DFT results

V₅RhGa₂ [P4̄m2, no. 115]
functional: SOGGA
N(E) within ~0.2 eV of EF: 0.663 states/eV per atom

BaCoIn₃ [Pm3̄m, no. 221]
functional: PBEsol+SOC
remark: doubtful
N(E) within ~0.2 eV of EF: 0.587 states/eV per atom

CuSnBi [P6₃mc, no. 186], under 2 GPa
functional: PBEsol
N(E) within ~0.2 eV of EF: 0.417 states/eV per atom

RhPdCuAl [F-43m], +3% biaxial strain in the (111) plane, other dimensions held
functional: WC
N(E) within ~0.2 eV of EF: 0.291 states/eV per atom
average band velocity magnitude at EF: 6.088 10⁵ m/s

Hf₂V₃Co [R3̄m, no. 166], uniaxial ε_[112̄0] = +2%, ε⊥ = 0
functional: optPBE-vdW
N(E) within ~0.2 eV of EF: 0.862 states/eV per atom
E_strained − E_unstrained: 4.214 meV per atom
axial stress under uniaxial loading (tensile positive): 4.417 GPa

BaMgAuAg [R3m, no. 160]
functional: LAK
N(E) within ~0.2 eV of EF: 0.498 states/eV per atom
average band velocity magnitude at EF: 6.339 10⁵ m/s

Ta₂AlC MAX phase
functional: LDA
N(E) within ~0.2 eV of EF: 0.335 states/eV per atom

Ge₃Pb₂C₃ [Fmm2, no. 42]
functional: MS2
N(E) within ~0.2 eV of EF: 0.034 states/eV per atom

PtNiSi2 [P4mm]
functional: PBEsol+SOC
N(E) within ~0.2 eV of EF: 0.259 states/eV per atom

Ni₂Ag₃ [R3̄m, no. 166]
functional: HSE12s
remark: doubtful: the run may have ended in a false, metastable or unconverged electronic or spin state
N(E) within ~0.2 eV of EF: 0.412 states/eV per atom
spin polarisation in the vicinity of the Fermi level: -42.60 %
highest spin magnetic moment among all atomic sites: 1.417 μB

Zr₂C [R3̄m, no. 166]
functional: HSE06
N(E) within ~0.2 eV of EF: 0.461 states/eV per atom
average band velocity magnitude at EF: 4.554 10⁵ m/s

AuCu₂SbS₄ [I4̄2m, no. 121], uniaxial strain ∥ [001]: -2%
functional: PBEsol
N(E) within ~0.2 eV of EF: 0.227 states/eV per atom
E_strained − E_unstrained: 0.900 meV per atom
axial stress under uniaxial loading (tensile positive): -0.746 GPa

Au₂Ag₂SnSb [I4mm, no. 107]
functional: r²SCAN
N(E) within ~0.2 eV of EF: 0.347 states/eV per atom

InBiOTe [Cmme, no. 67], under 1.5 GPa
functional: PBEsol
N(E) within ~0.2 eV of EF: 0.443 states/eV per atom

Ti5Ni3 [P4/mmm]
functional: PBEsol
N(E) within ~0.2 eV of EF: 1.097 states/eV per atom
isotropic shear modulus μ (Hill approximation): 48.89 GPa
Hill-averaged Young's modulus: 132.7 GPa
elastic stiffness c11: 219.2 GPa
elastic stiffness c12: 105.8 GPa
elastic stiffness c13: 141.8 GPa

Ga₂Al₂N₃As [P3m1, no. 156], biaxial ε∥ = +1%, (0001) plane
functional: r²SCAN
N(E) within ~0.2 eV of EF: 0.089 states/eV per atom
E_strained − E_unstrained: 1.839 meV per atom
average in-plane normal stress (+ tensile, − compressive): 2.438 GPa

Hf₂Si [I4/mcm, no. 140], uniaxial strain ∥ [110]: -2%
functional: AM05
N(E) within ~0.2 eV of EF: 0.430 states/eV per atom
E_strained − E_unstrained: 5.647 meV per atom
axial stress under uniaxial loading (tensile positive): -5.031 GPa

Co₄Ti₃Fe [Im3̄m, no. 229], in the Co₄Mn₃Fe lattice
functional: r²SCAN
N(E) within ~0.2 eV of EF: 0.632 states/eV per atom
spin polarisation in the vicinity of the Fermi level: 56.13 %
highest spin magnetic moment among all atomic sites: 3.060 μB

V₆B₃C [Amm2, no. 38]
functional: MS-B86bl
N(E) within ~0.2 eV of EF: 0.306 states/eV per atom

Pt₃CuAl₂ [P4/mmm, no. 123]
functional: HSE06
N(E) within ~0.2 eV of EF: 0.224 states/eV per atom

Ta3W2Ti [P3m1]
functional: HSE06
N(E) within ~0.2 eV of EF: 0.834 states/eV per atom

γ′-TiNi₃
functional: HSE06
remark: doubtful: the average over energy may be far from the value at the Fermi level itself, and can even change the other way
N(E) within ~0.2 eV of EF: 0.207 states/eV per atom
average band velocity magnitude at EF: 3.573 10⁵ m/s

L12 FePt₃, biaxial ε∥ = -1.6%, (001) plane
functional: WC
remark: not the ground state
N(E) within ~0.2 eV of EF: 1.161 states/eV per atom
average band velocity magnitude at EF: 3.018 10⁵ m/s
spin polarisation in the vicinity of the Fermi level: -38.92 %
highest spin magnetic moment among all atomic sites: 3.132 μB
observed: unstrained FePt3 (Pm-3m): ordered moment = 3.3 μB (for Fe)

ScFeO₃ [R3̄c, no. 167]
functional: vdW-DF-cx
N(E) within ~0.2 eV of EF: 0.545 states/eV per atom
spin polarisation in the vicinity of the Fermi level: -98.31 %
highest spin magnetic moment among all atomic sites: 0.873 μB
observed: ScFeO3 (R3c): ordered moment = 3.71 μB (for Fe, 5 K, neutron powder diffraction)

CoAl₄ [I4/mmm, no. 139], +3.38% shear, axes [110] and [001]
functional: LDA
N(E) within ~0.2 eV of EF: 0.428 states/eV per atom

InGeS [P4/nmm], on the lattice of YGeS
functional: HSE06
N(E) within ~0.2 eV of EF: 0.276 states/eV per atom

Fe₂PtPd [P4/mmm, no. 123], biaxial ε∥ = +2.4%, (001) plane
functional: BLYP+SOC
N(E) within ~0.2 eV of EF: 0.817 states/eV per atom
highest spin magnetic moment among all atomic sites: 2.919 μB
largest magnitude of the atomic orbital moment μL: 0.104 μB

Ag₅Sn [P6̄2m, no. 189]
functional: optB86b-vdW
N(E) within ~0.2 eV of EF: 0.320 states/eV per atom

LaPt4Pd [F-43m]
functional: HISS
N(E) within ~0.2 eV of EF: 0.371 states/eV per atom

NiAgTe [F4̄3m, no. 216], in the NiCuTe lattice
functional: MGGAC
N(E) within ~0.2 eV of EF: 0.485 states/eV per atom
average band velocity magnitude at EF: 6.505 10⁵ m/s
highest spin magnetic moment among all atomic sites: 0.001 μB

ReNb₂S₂Se₄ [P3m1, no. 156]
functional: PBEsol
N(E) within ~0.2 eV of EF: 0.737 states/eV per atom
spin polarisation in the vicinity of the Fermi level: 24.53 %
highest spin magnetic moment among all atomic sites: 0.636 μB

B2 TiCo [Pm3̄m, no. 221], +6.75% shear, axes [001] and [110]
functional: r²SCAN+rVV10
N(E) within ~0.2 eV of EF: 0.613 states/eV per atom
average band velocity magnitude at EF: 4.164 10⁵ m/s
spin polarisation in the vicinity of the Fermi level: 66.18 %
highest spin magnetic moment among all atomic sites: 1.357 μB
E_strained − E_unstrained: 17.44 meV per atom
shear component of the stress tensor: 6.194 GPa